First-principles data

Ag₂LaLi in P4/mmm, tetragonal was studied in PET-OMAD-S (machine-learned potential) (remark: without LO-TO splitting), where its ω_max(Γ) equals 219 cm⁻¹. rhombohedral AgBiSe2 in R-3m was studied in DFT-PBEsol (remark: without LO-TO splitting), where its ω_max(Γ) equals 155 cm⁻¹. Within DFT (r2SCAN), Sn₂ZnNi in P3̄m1, trigonal (remark: without LO-TO splitting) is found to have an ω_max(Γ) of 227 cm⁻¹. PdCo₂Fe₂ in R3m, rhombohedral was studied in MACE-MPA-0 (machine-learned potential) (remark: without LO-TO splitting), where its ω_max(Γ) equals 229 cm⁻¹. Al₂Ga₃InN₆ in Cm, monoclinic was studied in MACE-MPA-0 (machine-learned potential) (remark: without LO-TO splitting), where its ω_max(Γ) equals 730 cm⁻¹. Within PET-OMAD-S+D3(BJ) (machine-learned potential), In₂TeSe in R3m, rhombohedral (remark: without LO-TO splitting) is found to have an ω_max(Γ) of 214 cm⁻¹. anatase HfO₂ (-0.5% biaxial strain in the (001) plane) was studied in DFT-PBEsol (remark: without LO-TO splitting), where its ω_max(Γ) equals 669 cm⁻¹. As measured, unstrained HfO2 (P21/c) has a highest zone-centre phonon of 773 cm⁻¹ (Raman scattering). Ga₂Th in P6/mmm, hexagonal (-0.75% biaxial strain in the (0001) plane) was studied in PET-OMat-S (machine-learned potential) (remark: without LO-TO splitting), where its ω_max(Γ) equals 265 cm⁻¹.